Simulation summary

TiMnSb (P63/mmc), (11-20) surface, 6.7 Å film / PBEsol (remark: doubtful) / magnetic moment 0.8 μB/atom
EuGa2Al2 (I4/mmm), (100) slab, t_film = 8.4 Å / PET-OMat-S (machine-learned potential) / surface energy σ 0.8 J/m²
La4Pt3Ni (Pmm2), neutral La vacancy (next to 1 Ni and 6 Pt), 32-atom cell / r2SCAN / density of states within about 0.4 eV of the Fermi energy 0.685 states/eV per atom
Ba8Mg (I4/mmm), (101) slab, t_film = 9.0 Å / r2SCAN / work function φ 2.3 eV
eulytite (bismuth orthosilicate), titanium-for-bismuth substitution (TiBi), site fraction 1/8 / PBEsol+SOC / net spin magnetization integrated over the cell 0.991 Bohr magnetons / largest local magnetic moment (spin contribution) 0.796 Bohr magnetons / maximum absolute m_orb over all atomic sites 0.001 Bohr magnetons
YbCoO3 (Pnma), (100) slab, t_film = 10.8 Å / MACE-MPA-0+D3(BJ) (machine-learned potential) / surface energy σ 1.6 J/m²
SrNiCuGa (R3m), Ba substituting for Sr, 1 in 8 / r2SCAN / cell parameter a 4.199 angstrom / lattice constant c 15.87 angstrom / mean distance between the dopant and its 14 nearest neighbours 3.433 angstrom / lattice volume change on a per-atom basis 1.006 %
Au5In2 (C2/c) / HSE06 / density of states within about 0.4 eV of the Fermi energy 0.240 states/eV per atom
Nb2GaC MAX phase (P63/mmc), Mo substituting for Nb, 1 in 16 / PBEsol / density of states within about 0.4 eV of the Fermi energy 0.404 states/eV per atom
Mo6PtGa (Pm-3) / PBEsol / volume 15 A^3/atom
Sr3CaIrO6 (R-3c), chlorine-for-oxygen substitution (ClO), site fraction 1/24 / mBEEF / net spin magnetization integrated over the cell 3 Bohr magnetons / largest local magnetic moment (spin contribution) 0.628 Bohr magnetons
Ca3CoRhO6 (R-3c), antimony-for-rhodium substitution (SbRh), site fraction 1/4 / r2SCAN (remark: doubtful: the run may have ended in a false, metastable or unconverged electronic or spin state) / density of states within about 0.4 eV of the Fermi energy 0.351 states/eV per atom / spin polarization P close to the Fermi level -82.22 %
ordered Y2Se1.5S0.5Te (C2) / HSE06 / calculated band gap 2.3 eV
Ca2Rh2In7Sn (P1), dopants close together / r2SCAN+rVV10 (remark: doubtful) / pair interaction energy E_int (negative values indicate attraction) 0.261 eV
Sb2SeTe2 (P-1) / HISS+SOC / calculated widest gap in the density of states around EF 0.223 eV / calculated highest occupied to lowest unoccupied eigenvalue gap 0.223 eV [measured: Sb2SeTe2 (alloy, R-3m): band gap 0.42 eV (98 K, FTIR)]
Y2AgNi3Ge4 (C222), zinc-for-germanium substitution (ZnGe) (site 2 of 3), site fraction 1/12 / SCAN+rVV10 / density of states within about 0.4 eV of the Fermi energy 0.462 states/eV per atom